| Compound | Symmetry | Case | Theory | Remark | Result | experiment |
|---|---|---|---|---|---|---|
| MgBeSn2P2As2 | P1 | - | DD-r2SCANH | - | computed smallest direct gap 1.669 eV | - |
| rhombohedral Al5B2P2Sb5 | R3m | - | PET-MAD-S 1.6 (machine-learned potential) | - | shear modulus (Hill average) 33.56 GPa; Young's modulus (Hill average) 85.92 GPa; elastic constant C11 102.3 GPa; elastic constant C12 45.00 GPa; elastic constant C13 36.09 GPa; elastic constant C33 152.3 GPa | - |
| SrZrF6 | Cmme | - | r²SCAN | - | static dielectric constant 10.6 | - |
| triclinic AlGaCdSSe3 | P1 | -1% biaxial strain in the (001) plane | HSE | - | computed smallest direct gap 2.989 eV; energy relative to the unstrained cell 0.724 meV/atom; mean in-plane stress, positive in tension -0.463 GPa | - |
| CdHgSTe | Pmm2 | -0.8% biaxial strain in the (001) plane | r²SCAN | doubtful: the gap is so narrow that the bands may be crossed or inverted | computed band gap 0.05 eV | - |
| tetragonal AlRh2Ta | P4/mmm | - | r²SCAN | - | density of states within about 0.2 eV of the Fermi level 0.479 states/eV per atom; mean Fermi velocity 6.179 10⁵ m/s | - |
| tetragonal Cr3V2 | I4/mmm | - | GGA-PBEsol | - | elastic constant C33 450.9 GPa; elastic constant C44 61.46 GPa; Poisson's ratio (Hill average) 0.340; longitudinal speed of sound in a polycrystal 7.097 km/s; transverse speed of sound in a polycrystal 3.495 km/s; elastic Debye temperature 513.8 K | - |
| trigonal Zn2NaRbSb2 | P-3m1 | - | r2SCANh | - | computed smallest direct gap 1.556 eV | - |
| wolframite TaInO4 | - | - | SOGGA | - | volume 12.0 Å³ per atom | volume 11.98 Å³/atom (diffraction) |
| tetragonal Pt5AgY2P2 | I4mm | - | r²SCAN | - | density 12.50 g/cm³; mean distance to the nearest neighbour 2.461 Å; lattice constant a 5.651 Å; lattice constant c 11.01 Å; mean distance from Pt to its nearest neighbour 2.340 Å; mean distance from Ag to its nearest neighbour 2.356 Å | - |
| LaAgTe | P4/nmm | +0.75% uniaxial strain along [100] | PET-MAD-S 1.6 (machine-learned potential) | without LO-TO splitting | highest zone-center phonon frequency 133 cm⁻¹ | - |
| tetragonal AlCuO2 | I-42d | - | RPA@r2SCAN | - | formation energy -2.18 eV per atom | - |
| KO3Cl phase II | R3m | - | RS-DDH | - | computed band gap 8.95 eV | KO3Cl (P21/m): band gap 8.0 eV (reflection and photoemission yield spectra) |
| orthorhombic CaS2 | Cmcm | - | GGA-PBEsol | - | lowest optical phonon at the zone centre (negative if imaginary) -68.83 cm⁻¹ | - |
| In2Ga3N3Sb2 | R3m | - | SOGGA | - | formation energy -0.10 eV per atom | - |
| Zr2AgAl | Cmmm | - | HSE | - | volume 19.4 Å³ per atom | - |